DFT results

The (11-20) surface plane of CdScInO<sub>4</sub> [R3m] (8.7 Å film) was studied in DFT (LDA), where its electron affinity equals 4.5 eV. Within DFT (LDA), a neutral Ge antisite on the C site (GeC) in Si<sub>2</sub>CGe [P3m1] (36-atom cell) is found to have a density of states within about 0.4 eV of the Fermi level of 0.211 states/eV per atom. InGa<sub>2</sub>As<sub>2</sub>Sb [P3m1] was studied in DFT (r2SCAN), where its energy of formation equals -0.3 eV per atom. Within DFT-PBE, RuNi<sub>2</sub>Si<sub>6</sub> [I4/mmm] is found to have a bulk modulus of 153 GPa. Within r²SCAN+D3(BJ), a free-standing 2D crystal of yttrium monochloride [R-3m] (3 layers) is found to have a work function of 4.6 eV. Within hybrid DFT (HSE06), the (100) surface of HfTiO4 [C2] (9.7 Å film) is found to have an electron affinity of 4.0 eV. Experimentally, Ti0.8Hf0.2N (alloy, Fm-3m) has a Young's modulus of 447 GPa (film, Berkovich nanoindentation). Within SevenNet-0 (machine-learned potential), HfTi<sub>4</sub>N<sub>5</sub> [Immm] is found to have a shear modulus (Hill average) of 126.6 GPa, a Young's modulus (Hill average) of 330.9 GPa, a Poisson's ratio (Hill average) of 0.307, a longitudinal speed of sound in a polycrystal of 7.923 km/s, a transverse speed of sound in a polycrystal of 4.180 km/s and an elastic Debye temperature of 643.9 K. The (10-10) surface plane of Co<sub>2</sub>AlPb<sub>2</sub> [P-3m1] (6.9 Å film) was studied in RPBE, where its work function equals 3.4 eV. BaSr4O5 [Immm] was studied in DFT-PBE (remark: doubtful), where its mean electron mass equals 0.50 electron masses. The (001) surface plane of pyrite-type CdS<sub>2</sub> (15.7 Å film) was studied in PBE+rVV10L (remark: doubtful: it includes the strain energy of another functional's geometry), where its surface energy equals 0.4 J/m². Within DFT-PBEsol, the (11-20) surface plane of TaNbC [P3m1] (6.2 Å film) is found to have a density of states within about 0.2 eV of the Fermi level of 0.919 states/eV per atom. A neutral Sn interstitial in GeSi3C3Sn [P3m1] (32-atom cell) was studied in DFT-PBE, where its largest shift of a host atom equals 3.445 Å. The (0001) surface plane of Ni<sub>2</sub>Ga<sub>3</sub> [P-3m1] (9.9 Å film) was studied in DFT-PBE, where its work function equals 4.3 eV. Within DFT-PBEsol, the (001) surface plane of LuNi<sub>4</sub>As<sub>2</sub> [P4<sub>2</sub>/mnm] (3.7 Å film) is found to have a surface energy of 1.7 J/m². Within DFT-PBE, a free-standing 2D crystal of VCrCl<sub>6</sub> [R3] (2 layers) is found to have a work function of 5.9 eV. Within DFT (r2SCAN), Hf<sub>3</sub>Co<sub>2</sub>Ge<sub>3</sub> [Cmcm] is found to have a calculated band gap of 0.0 eV. Ta<sub>2</sub>NbC<sub>3</sub> [P-3m1] was studied in DFT (r2SCAN), where its lattice constant a equals 3.162 Å and its lattice constant c equals 7.752 Å. In experiments on Ta3AlC2 (P63/mmc), a = 3.09, c = 19.135 Å (293 K, diffraction). Within DFT (r2SCAN), Ta<sub>3</sub>AlC<sub>2</sub> MAX phase is found to have a lattice constant a of 3.091 Å and a lattice constant c of 19.20 Å. A (101)-oriented slab of Al<sub>2</sub>Cu (about 10 Å thick, with Ru for the outermost Cu) was studied in DFT-PBE, where its work function equals 4.6 eV. Within HSE06@PBE, a neutral O interstitial in Al2AsP [P-4m2] (32-atom cell) is found to have a calculated widest gap near the Fermi level of 2.095 eV and a calculated gap between filled and empty levels of 2.095 eV. Measurements on Ga2Se3 (Cc) find a band gap of 1.98 eV (β, 300 K, electrical). Within DFT-PBE, monoclinic digallium triselenide is found to have a calculated widest gap near the Fermi level of 1.015 eV and a calculated gap between filled and empty levels of 1.015 eV. The (010) surface plane of AgAu<sub>2</sub> [Immm] (10.2 Å film) was studied in MACE-MPA-0 (machine-learned potential), where its surface energy equals 0.8 J/m². Within PET-OMat-S (machine-learned potential), Au2PTe3I2 [Pm] is found to have an elastic Debye temperature of 125.1 K. Within optB86b-vdW, HfZr2N3 [Immm] is found to have a density of states within about 0.2 eV of the Fermi level of 0.319 states/eV per atom.